Simulation summary

TiCuPtAl (space group #216)
functional: SevenNet-0 (machine-learned potential)
remark: doubtful: it relaxed to a cell whose proportions differ from the given one's by over 8%
elastic stiffness c44: 36.92 GPa
ν_VRH: 0.444

HfTiS2Se2 (space group #8)
functional: rVV10
softest optical mode frequency at q = 0 (negative if unstable): -44.44 cm-1

BaFeRhO6 (space group #149)
functional: MACE-MPA-0 (machine-learned potential)
polycrystalline shear modulus in the Voigt-Reuss-Hill approximation: 26.55 GPa
Young's modulus E in the Hill approximation: 70.37 GPa
elastic stiffness c11: 120.4 GPa
elastic stiffness c12: 52.70 GPa
elastic stiffness c13: 40.21 GPa
elastic stiffness c33: 101.4 GPa

Cr2VNb2N5 (space group #2), C2/m order
functional: GAM
density of states N(E) averaged over approximately EF ± 0.4 eV: 0.480 states/eV per atom
spin polarization near the Fermi level: 47.24 %
maximum local spin moment: 2.900 Bohr magnetons

MoZn7 (space group Fm-3m)
functional: MS1
density of states N(E) averaged over approximately EF ± 0.2 eV: 0.265 states/eV per atom

C20H8S2 (space group P21/c)
functional: rVV10
cell volume per atom: 10.5 A^3/atom
experiment: volume 10.75 Å³/atom (173 K, diffraction)

BaSi7P10 (space group #1), +0.8% biaxial strain in the (001) plane
functional: PET-OMat-S (machine-learned potential)
cell volume per atom: 21.0 A^3/atom

AuInBrI3 (space group #1), on the lattice of AuGaBrI3
functional: optB88-vdW
theoretical VBM–CBM gap: 1.42 eV